Computed values

BiTaS2 (No. 194); r²SCAN+rVV10; magnetic moment: 0.00 μB per atom
ZnNiO2 (No. 123), temperature: 300, grain: 20; r²SCAN+U; r2SCAN+U BTE 4ph share of heat-carrying phonon scattering at T = 300 K: 12.4 %; phonon mean free path at 50% cumulative lattice thermal conductivity at 300 K (BTE, r2SCAN+U): 212.9 nm
CaSO4 (No. 62); r²SCAN+rVV10; bulk elastic modulus: 54 GPa; vs measured: CaSO4 (Cmcm): bulk modulus = 54.9 GPa (295 K, Voigt-Reuss-Hill average of measured elastic constants)
InTaS3 (Pnma); DFT-HSE06; calculated direct band gap: 0.27 eV